First-principles data

Ni$_{6}$Ir$_{2}$GeSi$_{7}$ (space group Pm, No. 6), under biaxial strain of +1% in the (001) plane
functional: r²SCAN
longest distance from Ir to its first shell of neighbours: 2.881 Å
strain normal to the (001) plane: -1.018 %

sinoite (Si$_{2}$N$_{2}$O), uniaxial strain ∥ [100]: +2%, transverse dimensions constant
functional: PET-OMat-S (machine-learned potential)
energy relative to the unstrained cell: 4.520 meV/atom
uniaxial stress, positive in tension: 6.073 GPa

Ta3Cr3C4 (space group P3m1)
functional: MACE-MPA-0 (machine-learned potential)
formation energy: -0.29 eV/atom

BaYMnO4 (space group Pnma)
functional: r²SCAN
largest spin moment on one atom: 3.550 μB

Ag (space group Fm-3m)
functional: r²SCAN
elastic constant C44: 45.27 GPa
expt.: C44 = 46.12 GPa (single crystal, 293 K, adiabatic)

SnF$_{2}$ (space group P4$_{1}$2$_{1}$2, No. 92), uniaxially strained by +0.8% along [100]
functional: GLLB-SC
calculated smallest direct gap: 5.992 eV

Cd4SSe3 (space group P3m1)
functional: PET-OMat-S (machine-learned potential)
lowest optical phonon at the zone centre (negative if imaginary): 29.34 cm⁻¹

MoP (space group P-6m2, No. 187)
functional: revPBE
remark: without LO-TO splitting
highest zone-center phonon: 394 cm-1
expt.: highest zone-centre phonon = 409 cm⁻¹ (single crystal, Raman at room temperature)